Calculated properties

WC-type ReC was studied in r2SCAN meta-GGA, where its V/N equals 10.0 Å³ per atom. Within r2SCAN meta-GGA, NiRhZn2 [Fm-3m, no. 225] is found to have an elastic shear modulus of 70 GPa and a modulus of elasticity in tension of 187 GPa. Within r²SCAN+U, La2MnVO6 [P2_1/c, no. 14] is found to have a ρ of 6.38 g/cc and an E_hull (compound itself excluded from the hull) of -2 meV per atom. Within r2SCAN meta-GGA, NiMn2Cr2Se6 [P-31c] is found to have a formation energy of -0.77 eV/atom. Within r²SCAN+U, Fe(OH)F2 [I4_1/amd, no. 141] is found to have a net magnetic moment μ of 0.00 Bohr magnetons per atom. Li3SmSb2 [P-3m1, no. 164] was studied in r2SCAN meta-GGA, where its V/N equals 22.0 Å³ per atom. Within r2SCAN meta-GGA, Ti4MoC5 [I4/m, no. 87] is found to have a net magnetic moment μ of 0.00 Bohr magnetons per atom. Within r²SCAN+rVV10, ScHf3N5 [Cm, no. 8] is found to have a V/N of 12.7 Å³ per atom. Within r2SCAN meta-GGA, Cs2Zr5Xe3S10 [C2/m, no. 12] is found to have a ρ of 4.33 g/cc, a cohesive energy of 4.51 eV/atom and a DOS at the Fermi level of 0.35 per eV per atom. Within HSE06 hybrid DFT, tetragonal TlF [P4/nmm, no. 129] is found to have a V/N of 24.1 Å³ per atom. Experimentally, TlF (P4/nmm) has a volume of 21.91 Å³/atom (diffraction). Within r2SCAN meta-GGA, Mn3Ru3Si2P [P-62m] is found to have a net magnetic moment μ of 1.43 Bohr magnetons per atom. MgFeO3 [R3, no. 146] was studied in r2SCAN meta-GGA, where its maximum on-site magnetic moment equals 3.57 μ_B, its spontaneous magnetization equals 0.00 T and its energy of the lowest non-ferromagnetic order relative to the ferromagnetic state equals -58.8 meV per magnetic atom. Within r²SCAN+rVV10, LiSr2Mg2N3 [P3m1, no. 156] is found to have a ρ of 3.98 g/cc, an E_hull (compound itself excluded from the hull) of 52 meV per atom and a cohesive energy of 3.71 eV/atom. Cs2KFeF6 double perovskite was studied in r2SCAN meta-GGA, where its net magnetic moment μ equals 0.50 Bohr magnetons per atom. V4WGaC4 [P-6m2, no. 187] was studied in r2SCAN meta-GGA, where its formation energy equals -0.48 eV/atom. Within PBEsol+DMFT at 600 K, paramagnetic, LiMgCrF6 [P4_2nm, no. 102] (double counting: following, kelvin: 600) is found to have a PM-phase electronic gap within DMFT of 4.3 eV, a largest screened local moment along one axis from paramagnetic DMFT of 2.9 μ_B and a largest instantaneous local magnetic moment along one axis from DMFT of 3.02 μ_B. NbPdP8 [P-31c, no. 163] was studied in DFT (PBEsol), where its ρ equals 4.78 g/cc and its DOS at the Fermi level equals 0.43 per eV per atom. Within HSEsol, RbLuHfO4 [Pmc2_1, no. 26] is found to have a calculated band gap with SOC of 5.58 eV and an E_hull (compound itself excluded from the hull) of 25 meV per atom. Within r2SCAN meta-GGA, Ca2NiSn2 [C2/m, no. 12] is found to have a ρ of 5.08 g/cc, an E_hull (compound itself excluded from the hull) of 0 meV per atom, a cohesive energy of 3.67 eV/atom and a DOS at the Fermi level of 0.48 per eV per atom. LuSbTe [P4/nmm, no. 129] (no spin) was studied in r2SCAN meta-GGA, where its B0 equals 67 GPa. Within r²SCAN+U, Na2Mn3O7 [P-1, no. 2] is found to have a calculated minimum vertical gap between the valence and conduction bands of 2.12 eV. Within r²SCAN+U, NiPdF4 [P-42_1m, no. 113] is found to have a maximum on-site magnetic moment of 1.74 μ_B, a spontaneous magnetization of 0.00 T and an energy of the lowest non-ferromagnetic order relative to the ferromagnetic state of -46 meV per magnetic atom. Within r2SCAN meta-GGA, Cs3Li5Mo4O16 [R3, no. 146] is found to have a ρ of 3.30 g/cc, an E_hull (compound itself excluded from the hull) of 25 meV per atom and a cohesive energy of 5.09 eV/atom. MnZnAs [P4/nmm, no. 129] was studied in r2SCAN meta-GGA, where its maximum on-site magnetic moment equals 3.76 μ_B, its spontaneous magnetization equals 0.00 T, its absolute value of the spin polarization at EF equals 0.0 % and its energy of the lowest non-ferromagnetic order relative to the ferromagnetic state equals -4.7 meV per magnetic atom.